DFT results

SrRhAl4Si2 (P4/mmm)
functional: r2SCAN
volume: 18.8 Å³ per atom

BaPbTi2O6 (P3m1)
functional: r2SCANh
net moment: 0.00 μB per atom

NbMo$_2$C$_2$ (R$\bar{3}$m, No. 166)
functional: r2SCAN
bulk modulus: 290 GPa

Si$_2$Te$_3$ (C2, No. 5)
functional: HSE06+D3
calculated band gap: 1.49 eV
observed: Si2Te3 (hexagonal, P-31c): band gap = 1.89 eV

Tl$_3$MoF$_6$ (R$\bar{3}$, No. 148), wavelength: 193
functional: HSE06 with independent particles
absorption coefficient at 193 nm on HSE06's bands: 54.96 per μm
electronic permittivity by independent particles on HSE06's bands: 3.25
Abbe number on HSE06's bands: 24.7

LaBe$_2$B$_3$O$_8$ (Cc, No. 9)
functional: r2SCAN+rVV10
density: 4.63 g/cm³
energy above competing phases: 65 meV/atom
cohesive energy: 6.81 eV/atom

Sr$_2$GaNbO$_6$ (I4/m, No. 87), gap: G0W0, wavelength: 193, period: 100, width: 30, height: 150
functional: Meep, on r2SCAN with the gap of G0W0@r2SCAN
wire-grid extinction ratio at 193 nm: 43.3 dB
wire-grid transmittance at 193 nm: 17 %

Sr$_2$In (Pnma, No. 62), spin-orbit: if heavy
functional: r2SCAN
logarithmic mean energy of the phonons that couple in r2SCAN, with any correction for spin-orbit coupling: 6.3 meV
London penetration depth without defects in r2SCAN, with any correction for spin-orbit coupling: 151 nm
coherence length without defects in r2SCAN, with any correction for spin-orbit coupling: 1836 nm
product of λ and the phonons' mean square energy in r2SCAN, with any correction for spin-orbit coupling: 29 meV²

TbBeGeH (P4/nmm, No. 129)
functional: r2SCAN
resistivity at 300 K: 56.6 μΩ cm

zeta-Ti$_4$N$_3$
functional: r2SCAN with the coupling to phonons
Sommerfeld coefficient γ in r2SCAN: 11.22 mJ/(mol K²)

MnNi7 (Fm-3m)
functional: Meep, on r2SCAN
contrast of the mask's dense lines: 93.2 %
mask's difference in best focus between two pitches: 14.1 nm

Ba$_2$SnTaO$_6$ (Fm$\bar{3}$m, No. 225)
functional: r2SCAN
net moment: 0.00 μB per atom

Rb$_2$CaSnTe$_4$ (I$\bar{4}$2m, No. 121)
functional: r2SCAN+rVV10
shear modulus: 9 GPa
Young's modulus: 23 GPa

Sr$_2$Rh (I4/m, No. 87)
functional: r2SCAN
net moment: 0.00 μB per atom

CdIn$_2$SiN$_4$ (I$\bar{4}$2m, No. 121), temperature: 300, grain: 20
functional: Boltzmann equation in PET-MAD, on a structure that the potential relaxed and DFT didn't
share of the lattice thermal conductivity that is tunnelling between modes at 300 K by the Boltzmann equation in a learned potential: 0.00 %
share of the heat-carrying phonons' scattering that is by four-phonon collisions at 300 K by the Boltzmann equation in a learned potential: 6.0 %
free path beyond which half of the heat is carried at 300 K by the Boltzmann equation in a learned potential: 272.9 nm
lattice thermal conductivity along a at 300 K by the Boltzmann equation in a learned potential: 29.56 W/(m K)
lattice thermal conductivity along b at 300 K by the Boltzmann equation in a learned potential: 29.56 W/(m K)
lattice thermal conductivity along c at 300 K by the Boltzmann equation in a learned potential: 24.07 W/(m K)

TlSb (Fm$\bar{3}$m, No. 225)
functional: r2SCAN
energy of formation: 0.17 eV per atom

Ag$_3$Sn$_2$Si$_3$P$_6$ (I$\bar{4}$3m, No. 217)
functional: HSE06
calculated band gap: 0.48 eV

Ag$_3$AuIn$_2$Ga$_2$Te$_8$ (P2, No. 3)
functional: perturbation theory (r2SCAN)
electronic permittivity, as AMSET was given it: 11.1

Mg3TeO6 (R-3)
functional: r2SCAN
calculated band gap: 3.99 eV

CaPb$_4$Se$_5$ (I4/m, No. 87), temperature: 600, bands: hse06, carriers: holes, doping: 19
functional: AMSET without the carriers' screening of phonons (r2SCAN's bands fitted to HSE06's, with spin-orbit coupling)
Seebeck coefficient with 10¹⁹ holes per cm³ at 600 K by AMSET: 412 μV/K
peak power factor with holes at 600 K by AMSET: 20.3 μW/(cm K²)
peak power factor with holes at 600 K by AMSET along the best axis: 30.5 μW/(cm K²)
ratio of the best axis's peak power factor with holes at 600 K by AMSET to the worst axis's at that doping: 2.0
peak figure of merit with holes at 600 K for an assumed lattice: 0.85

CaHfH$_4$ (I4$_1$/amd, No. 141)
functional: r2SCAN
density: 6.07 g/cm³
energy above competing phases: 36 meV/atom
cohesive energy: 3.53 eV/atom
states at Fermi level: 0.24 per eV per atom

Mg$_4$GeO$_6$ (R$\bar{3}$m, No. 166)
functional: HSE06
calculated least direct gap: 5.22 eV
calculated band gap with spin-orbit coupling: 5.22 eV
density: 3.87 g/cm³
energy above competing phases: 103 meV/atom

wurtzite-stannite Cu$_2$MgSiSe$_4$
functional: r2SCAN
net moment: 0.00 μB per atom

RbErO$_2$ (R$\bar{3}$m, No. 166)
functional: r2SCAN0
energy of formation: -3.04 eV per atom

Ge$_{31}$Si (P$\bar{4}$2m, No. 111)
functional: r2SCAN
density: 5.20 g/cm³
energy above competing phases: 0 meV/atom
cohesive energy: 3.90 eV/atom

strontium copper tellurate (I4/m, #87)
functional: r2SCAN+U
largest atomic moment: 0.73 μB
magnetisation: 0.00 T
lead of parallel spins over the best other order: -3 meV per magnetic atom
observed: ordered moment = 0.69 μB (tetragonal double perovskite, powder, for Cu, 1.5 K, neutron diffraction)

Hf$_3$TiO$_2$N$_4$ (Ibca, No. 73)
functional: r2SCAN with the gap of HSE06, with independent particles
film's extinction coefficient k at 532 nm: 0.00
film's refractive index n at 532 nm: 2.90

VF4 (Pmna)
functional: r2SCAN+U+rVV10
bulk modulus: 30 GPa

Be3TiN3 (P63/mmc)
functional: r2SCAN
density: 3.64 g/cm³
energy above competing phases: 84 meV/atom
states at Fermi level: 0.16 per eV per atom

half-Heusler LiInGe
functional: Meep, on r2SCAN
wire-grid extinction ratio at 365 nm: 46.6 dB
wire-grid transmittance at 365 nm: 60 %

NaScS2 (R-3m)
functional: r2SCAN+rVV10
net moment: 0.00 μB per atom

(211) VW$_3$ surface (Pm$\bar{3}$n, No. 223)
functional: r2SCAN
surface energy: 3.46 J/m²